CsMnPO3F3 (C2221): theory against experiment

Volume: calculated: r2SCAN+U 15.87 Å³/atom | measured: 15.84 Å³/atom (293 K, diffraction)